DFT results

DFT (LDA) run on Ba3Sb2O8 (R-3m, rhombohedral), (0001) in-plane biaxial strain of +2.4% finished: volume = 17.2 Å³ per atom
PET-MAD-S 1.6 (machine-learned potential) run on Be3Sn3Se4Te2 (P3m1, trigonal) finished: volume = 28.6 Å³ per atom
DFT (PBEsol) run on AlInBeTeSe3 (P1, triclinic), 3 GPa finished: volume = 23.7 Å³ per atom
PET-OMat-S (machine-learned potential) run on Pb3SnO6 (R-3), at 3 GPa finished: volume = 14.6 Å³ per atom
TM run on YKSe2 (C2/m, monoclinic) finished: volume = 28.8 Å³ per atom
DFT (PBEsol) run on PdPtAl2 (P4/mmm, tetragonal) finished: volume = 14.2 Å³ per atom
AM05 run on ZrHf3Ge4Sb4 (I4mm, tetragonal), 4 GPa finished: volume = 19.8 Å³ per atom
DFT (LDA) run on BaZnGe (P63/mmc) finished: volume = 25.9 Å³ per atom [measured: volume = 27.68 Å³/atom (diffraction)]
DFT (r2SCAN) run on Pd4Ni2Mg3Sb3 (Imm2, orthorhombic) finished: volume = 16.2 Å³ per atom
PET-MAD-S 1.6 (machine-learned potential) run on La3Ge (Pm-3m, cubic) finished: volume = 29.2 Å³ per atom
hybrid DFT (HSE06) run on Ti6Nb3NiPd2 (Cmmm) finished: volume = 16.0 Å³ per atom
DFT (LDA) run on CaPt3P (P4mm) finished: volume = 16.9 Å³ per atom